* MgFePt$_{2}$ [#123]: r2SCAN net magnetic moment μ 0.9 μ_B/atom
* Ni4SnSiO8 [F-43m]: TM net magnetic moment μ 0.6 μ_B/atom
* MnGa [#63]: LDA net magnetic moment μ 1.3 μ_B/atom
* NbReSSe3 [P3m1]: r2SCAN+D3(BJ)+SOC net magnetic moment μ 0.1 μ_B/atom
* Ta2Ti3CN4 [P-6m2]: LDA net magnetic moment μ 0.0 μ_B/atom
* MoIn$_{2}$SbO$_{8}$ [#65]: r2SCAN-L (remark: not the ground state) net magnetic moment μ 0.1 μ_B/atom
* CrSiTe$_{3}$ [#148], uniaxial [1-100] strain of +2.4%, laterally clamped: HSE06+D3(BJ) net magnetic moment μ 0.6 μ_B/atom [experimental value: unstrained CrSiTe3 (layered van der Waals honeycomb, R-3): saturation moment per atom 0.6 μB (single crystal, 2 K, isothermal magnetization)]
* L12-ordered Fe$_{3}$Pt, (110) in-plane biaxial strain of +1.2%: LDA (VWN) net magnetic moment μ 2.1 μ_B/atom [experimental value: unstrained Fe3Pt (Cu3Au type, Pm-3m): saturation moment per atom 2.24 μB (0 K, ordered state)]
* MnS$_{2}$ [#166]: LDA net magnetic moment μ 0.7 μ_B/atom
* NaMnSb [#129], -0.5% uniaxial deformation along [100]: r2SCAN+rVV10 net magnetic moment μ 0.0 μ_B/atom
* D019 Fe$_{3}$Ga, +1.6% uniaxial deformation along [0001]: r2SCAN+SOC net magnetic moment μ 1.8 μ_B/atom
* Fe8Co2GaSn [I4/mmm]: PBEsol+SOC net magnetic moment μ 1.8 μ_B/atom
* SrCaIr2Fe2Ge4 [C222]: HSE06 net magnetic moment μ 0.7 μ_B/atom
* TiVCo2Bi2 [P-4m2]: BLYP net magnetic moment μ 0.2 μ_B/atom
* CoW [Pm-3m], on the lattice of CoFe: SCAN net magnetic moment μ 1.0 μ_B/atom
* CrCoSe$_{2}$ [#162]: PBEsol+SOC (remark: doubtful) net magnetic moment μ 0.9 μ_B/atom
* AgMnO$_{2}$ [#12], under biaxial strain of +2% in the (100) plane, other dimensions fixed: TPSS (remark: not the ground state) net magnetic moment μ 1.0 μ_B/atom
* Co4Al3Ge [Pmmm]: rVV10 net magnetic moment μ 0.2 μ_B/atom
* HfV$_{3}$S$_{3}$Se$_{5}$ [#156]: rVV10 net magnetic moment μ 0.3 μ_B/atom
* TaMnIr$_{2}$ [#123]: r2SCAN (remark: doubtful: it relaxed to a cell whose proportions differ from the given one's by over 8%) net magnetic moment μ 0.9 μ_B/atom
* FeCoNi$_{2}$ [#123]: r2SCAN+SOC net magnetic moment μ 1.5 μ_B/atom
* Mn3PtC [P-4m2]: HSE06 (remark: doubtful) net magnetic moment μ 0.0 μ_B/atom
* RhRu [#221]: optB88-vdW net magnetic moment μ 0.4 μ_B/atom
* LiCo$_{2}$GaO$_{4}$ [#121]: SCAN+rVV10 net magnetic moment μ 0.0 μ_B/atom
* YMn2Si2 [No. 69]: r2SCAN net magnetic moment μ 0.9 μ_B/atom
* Fe2NiGa [F-43m]: HSE06 net magnetic moment μ 1.5 μ_B/atom [experimental value: saturation moment per atom 1.222 μB (inverse Heusler, Hg2CuTi type, SQUID magnetometry)]
* CoWN$_{2}$ [#186]: r2SCAN (remark: not the ground state) net magnetic moment μ 0.7 μ_B/atom
* MnHgS$_{2}$ [#26]: HSE06 (remark: not the ground state) net magnetic moment μ 1.2 μ_B/atom
* MnFeAl$_{2}$ [#123], (100) in-plane biaxial strain of +1%: LDA (VWN) net magnetic moment μ 0.6 μ_B/atom [experimental value: unstrained MnFeAl2 (alloy, Pm-3m): saturation moment per atom 0.4725 μB (5 K, vibrating sample magnetometry)]
* WMn$_{2}$Pt [#123], +0.8% uniaxial deformation along [110]: WC net magnetic moment μ 0.5 μ_B/atom
* MnPtF$_{6}$ [#148], +3% uniaxial deformation along [11-20]: PBEsol net magnetic moment μ 0.0 μ_B/atom
* Gd$_{3}$ScO [#221], under 4.5 GPa: PBEsol+SOC (remark: not the ground state) net magnetic moment μ 4.3 μ_B/atom